First-principles data

According to HSE06 hybrid DFT, Cs2FeF5 [P4/mmm, #123] has a calculated band gap of 4.79 eV.
At the r2SCAN meta-GGA level, KLiAgF6 [P-31c, #163] (remark: doubtful: the average over energy may be far from the value at the Fermi level itself, and can even change the other way) shows an average DOS within approximately ±0.4 eV of the Fermi level of 0.607 states/eV per atom.
Measurements on unstrained Ag (Fm-3m) find a volume of 16.87 Å³/atom (diffraction). At the DFT-LDA level, Ag [Fm-3m] (+0.75% biaxial strain in the (111) plane) (remark: doubtful: the k-mesh, or the interpolation on it, may be too coarse) shows a mean atomic volume of 16.5 Å³ per atom.
At the SevenNet-0 (machine-learned potential) level, Lu2Pt2In [P4/mbm] (on the lattice of Y2Pt2In) shows a G_Hill of 22.58 GPa, a Young's modulus (Voigt–Reuss–Hill average) of 62.04 GPa, an elastic stiffness c11 of 105.7 GPa, an elastic stiffness c12 of 72.16 GPa, an elastic stiffness c13 of 69.76 GPa and an elastic stiffness c33 of 101.4 GPa.
At the r2SCAN meta-GGA level, HfTa2VO8 [C222, #21] (under 9 GPa) shows a calculated band gap of 0.00 eV.
According to r2SCAN meta-GGA, Co4AgRu5 [P4/mmm, #123] (-1% axial strain in the [100] direction) (remark: doubtful) has an E_strain of 0.900 meV per atom and a uniaxial stress σ (positive in tension) of -2.538 GPa.
Measurements on unstrained C18H12CuS12 (P-1) find a volume of 12.90 Å³/atom (293 K, diffraction). At the r2SCAN+rVV10 level, C18H12CuS12 [P-1, #2] (biaxially strained by +0.75% in the (010) plane) shows a mean atomic volume of 12.5 Å³ per atom.
According to r2SCAN+rVV10, TiWS2Se2 [P-3m1, #164] has an average DOS within approximately ±0.2 eV of the Fermi level of 0.299 states/eV per atom, a G_Hill of 35.10 GPa, a Young's modulus (Voigt–Reuss–Hill average) of 84.19 GPa, an elastic stiffness c11 of 161.7 GPa, an elastic stiffness c12 of 19.69 GPa and an elastic stiffness c13 of 17.84 GPa.
According to DFT (PBEsol), CeRu2Sb2 [I4/mmm] has a ΔHf of -0.39 eV/atom.
At the r2SCAN meta-GGA level, YGaSnSi [P4/mmm, #123] shows an average DOS within approximately ±0.2 eV of the Fermi level of 0.370 states/eV per atom.
At the r2SCAN meta-GGA level, TlVS2O8 [C2/m, #12] shows a calculated band gap of 0.53 eV.
At the r2SCAN meta-GGA level, CsSrBi [P4/nmm, #129] (under 2 GPa) shows an optical absorption threshold at 10 per micron of 2.159 eV, a reflectance (589 nm) of 30.28 %, a real part of the complex refractive index at 589 nm of 3.395, a 589 nm extinction coefficient of 0.400, a real part of the complex refractive index at 193 nm of 1.045 and a 193 nm extinction coefficient of 1.203.